Simulation summary

Compound & Space group & System & Functional & Remark & Result & experimental value \\
\hline
La$_2$Pd$_3$Pt$_3$ & P$\bar{4}$m2, No. 115 & +2% biaxial strain in the (100) plane & GGA-PBEsol & doubtful & N(E) within ~0.2 eV of E$_F$ 0.525 states/eV per atom & - \\
Ga$_3$O$_6$Sc & Cm, No. 8 & -2.4% biaxial strain in the (001) plane & GGA-PBEsol & - & calculated electronic band gap 2.92 eV & - \\
Heusler Co$_2$GaMn & - & +4.5% uniaxial strain along [110], other dimensions held & GGA-PBEsol & - & N(E) within ~0.2 eV of E$_F$ 0.603 states/eV per atom; Fermi velocity averaged over the Fermi surface 1.904 10⁵ m/s; near-E$_F$ spin polarization 67.50 %; maximum local spin moment 2.644 Bohr magnetons; strain energy 25.16 meV per atom; applied uniaxial stress (σ > 0 for tension) 15.15 GPa & unstrained Co2GaMn (L21, Fm-3m): ordered moment 3 μB (for Mn) \\
CuAu-type NiPt & - & no spin & GGA-PBE & - & average volume per atom 13.3 Å^3/atom & - \\
Ir2PtNiSi4 & Pm & - & PET-OMat-S (machine-learned potential) & - & average volume per atom 14.2 Å^3/atom & - \\
Ni$_2$SnW & Fm$\bar{3}$m, No. 225 & - & LDA & - & N(E) within ~0.2 eV of E$_F$ 1.122 states/eV per atom; Fermi velocity averaged over the Fermi surface 2.716 10⁵ m/s & - \\
MnP-type NiSi & Pnma & +3% biaxial strain in the (001) plane & GGA-PBE & - & lattice parameter a 5.354 Å; unit-cell edge length b 3.438 Å; length of lattice vector c 5.480 Å; density 5.714 g/cm3; mean nearest-neighbour (NN) spacing 2.310 Å; d$_{min}$(Si–first shell) 2.310 Å & NiSi (Pnma): a = 5.175, b = 3.332, c = 5.609 Å (diffraction, on the paper's own axes); unstrained NiSi (orthorhombic, Pnma): density 5.97 g/cm³ (calculated from X-ray lattice constants) \\
GaSbTe$_3$ & R3m, No. 160 & - & PBE+D3(BJ) & - & average volume per atom 28.6 Å^3/atom & - \\
MoW & R$\bar{3}$m, No. 166 & - & r²SCAN & - & average volume per atom 16.3 Å^3/atom & - \\
Al$_4$AsP$_3$ & I$\bar{4}$2m, No. 121 & - & rSCAN & - & S-wave velocity of the polycrystalline material 4.299 km s⁻¹; Debye characteristic temperature from elastic data 515.1 K & - \\
HfTi3O8 & P-4m2 & - & GLLB-SC & - & calculated electronic band gap 4.23 eV & - \\
N$_2$VZr & P$\bar{6}$m2, No. 187 & - & r2SCAN+rVV10 & doubtful: it includes the strain energy of another functional's geometry & enthalpy of formation -1.49 eV per atom & - \\